{"compound": "BeCd2Te4Zn", "space_group": "R3m", "method": "r²SCAN", "remark": "doubtful", "lattice thermal conductivity along the c axis at 300 K [W/(m K)]": 2.727}
{"compound": "BaV2P2", "space_group": "I4/mmm", "method": "HSE06", "energy of formation [eV per atom]": -1.0}
{"compound": "layered antiperovskite Li7O2Br3", "space_group": "I4/mmm", "method": "r²SCAN", "energy of formation [eV per atom]": -1.9}
{"compound": "Pt2RhTa3", "space_group": "P4/mmm", "method": "r²SCAN", "density of states within about 0.2 eV of the Fermi level [states/eV per atom]": 0.601, "Drude plasma energy (mean over directions) [eV]": 6.196, "Drude plasma energy (in the basal plane) [eV]": 6.654, "resistivity times mean free path, ρλ (mean over directions) [10⁻¹⁶ Ω m²]": 8.461, "resistivity times mean free path, ρλ (in the basal plane) [10⁻¹⁶ Ω m²]": 7.273, "resistivity times mean free path, ρλ (along c) [10⁻¹⁶ Ω m²]": 12.57}
{"compound": "CMoNbRu", "space_group": "P-6m2", "method": "PET-OMAD-S (machine-learned potential)", "elastic constant C44 [GPa]": 73.99, "Poisson's ratio (Hill average)": 0.323, "longitudinal speed of sound in a polycrystal [km/s]": 6.478, "transverse speed of sound in a polycrystal [km/s]": 3.313, "elastic Debye temperature [K]": 469.5}
{"compound": "AsBr3Sr3", "space_group": "Pm-3m", "method": "SG4", "elastic constant C44 [GPa]": 13.12, "Poisson's ratio (Hill average)": 0.242, "longitudinal speed of sound in a polycrystal [km/s]": 3.792, "transverse speed of sound in a polycrystal [km/s]": 2.213, "elastic Debye temperature [K]": 225.6}
{"compound": "N3WZr2", "space_group": "C2/m", "method": "r²SCAN", "computed band gap [eV]": 0.0}
{"compound": "Ti2N", "space_group": "R-3m", "measured": "Ti2N (P42/mnm): formation enthalpy -397.4 kJ/mol (handbook value quoted as experimental)", "method": "GGA-PBEsol", "energy of formation [eV per atom]": -1.4}
{"compound": "AsGa2In2P2Sb", "space_group": "P2", "method": "MACE-MPA-0 (machine-learned potential)", "lowest optical phonon at the zone centre (negative if imaginary) [cm⁻¹]": 54.93}
{"compound": "P4Ta", "space_group": "C2/c", "method": "PET-MAD-S 1.6 (machine-learned potential)", "remark": "without LO-TO splitting", "top optical phonon [cm⁻¹]": 494}
{"compound": "AgZnInS3", "space_group": "Cm", "method": "vdW-DF3-opt1", "energy of formation [eV per atom]": -0.6}
{"compound": "Y2Ir2Cu", "space_group": "Immm", "method": "v2-sregTM", "density of states within about 0.2 eV of the Fermi level [states/eV per atom]": 0.601}
{"compound": "InN3ScY", "space_group": "I4mm", "method": "LDA", "remark": "doubtful", "mean electron mass [electron masses]": 0.26}
{"compound": "La3C", "space_group": "R-3m", "system": "on the lattice of Y3C", "method": "HSE06", "computed band gap [eV]": 0.0}
{"compound": "Cu4InRe", "space_group": "F-43m", "method": "PET-OMat-S (machine-learned potential)", "remark": "without LO-TO splitting", "top optical phonon [cm⁻¹]": 345}
{"compound": "Cu2AlBS4", "space_group": "I-4", "system": "+1.6% biaxial strain in the (001) plane", "method": "HSE06", "remark": "without LO-TO splitting", "top optical phonon [cm⁻¹]": 633}
{"compound": "Ge4SSe4Sn", "space_group": "R3m", "method": "GGA-PBEsol", "remark": "doubtful: it relaxed to a cell whose proportions differ from the given one's by over 8%", "lowest optical phonon at the zone centre (negative if imaginary) [cm⁻¹]": 45.77}
{"compound": "BiGe2SbSe5", "space_group": "Cm", "method": "WC", "remark": "doubtful: it includes the strain energy of another functional's geometry", "energy of formation [eV per atom]": -0.2}
{"compound": "HfZnZr", "space_group": "I4mm", "method": "GGA-PBEsol", "elastic Debye temperature [K]": 278.1}
{"compound": "Al3GaO6", "space_group": "Pc", "system": "-1% uniaxial strain along [010]", "method": "r²SCAN", "energy relative to the unstrained cell [meV/atom]": 1.110, "uniaxial stress, positive in tension [GPa]": -4.186}
{"compound": "Mg2SnSiO6", "space_group": "C2/m", "method": "r²SCAN", "energy of formation [eV per atom]": -2.5}
{"compound": "HfV2S3Se3", "space_group": "P3m1", "system": "on the lattice of HfSn2S3Se3", "method": "PBEsol+DMFT", "largest lasting moment of a d shell in the paramagnet [μB]": 1.321, "largest instantaneous moment of a d shell [μB]": 2.077, "mass enhancement of the quasiparticles": 2.426}
{"compound": "SrSn4Se5", "space_group": "Immm", "system": "-2% uniaxial strain along [010]", "method": "PET-OMAD-S (machine-learned potential)", "lowest optical phonon at the zone centre (negative if imaginary) [cm⁻¹]": 39.08}
{"compound": "As4BeCuGe2", "space_group": "I-42m", "method": "r²SCAN", "density [g/cm³]": 5.247, "mean distance to the nearest neighbour [Å]": 2.313, "lattice constant a [Å]": 5.429, "lattice constant c [Å]": 11.11, "mean distance from the Cu site to its 4 nearest neighbours [Å]": 2.347}
{"compound": "Mg2STe", "space_group": "P3m1", "method": "r²SCAN", "lattice constant a [Å]": 4.286, "lattice constant c [Å]": 6.975, "density [g/cm³]": 3.117, "mean distance to the nearest neighbour [Å]": 2.537, "shortest distance from S to its first shell of neighbours [Å]": 2.441, "longest distance from S to its first shell of neighbours [Å]": 2.548}
{"compound": "CdHgTe4Zn2", "space_group": "R3m", "method": "Stillinger-Weber (force field)", "volume [Å³ per atom]": 31}
{"compound": "akimotoite (MgO3Si)", "space_group": "R-3", "system": "+6.75% shear strain between [11-20] and [0001]", "method": "HSE06", "mean distance to the nearest neighbour [Å]": 1.796, "shortest distance from Si to its first shell of neighbours [Å]": 1.756, "longest distance from Si to its first shell of neighbours [Å]": 1.857}
{"compound": "Sn2PtS4Se2", "space_group": "P3m1", "method": "LDA", "energy of formation [eV per atom]": -0.5}
{"compound": "BrClGeY2", "space_group": "C2/m", "method": "rVV10", "bulk modulus [GPa]": 31}
{"compound": "BeS3Te2Zn4", "space_group": "R3m", "system": "+1% biaxial strain in the (10-10) plane", "method": "HSE06", "lattice constant c [Å]": 49.45, "density [g/cm³]": 4.581, "mean distance to the nearest neighbour [Å]": 2.395, "shortest distance from Zn to its first shell of neighbours [Å]": 2.338, "longest distance from Zn to its first shell of neighbours [Å]": 2.628, "strain normal to the (10-10) plane [%]": -0.810}
{"compound": "fluorite-type In2Pt", "method": "LDA+SOC", "energy of formation [eV per atom]": -0.5}
{"compound": "Mo3Ni2V3", "space_group": "R32", "method": "HSE06", "energy of formation [eV per atom]": 0.0}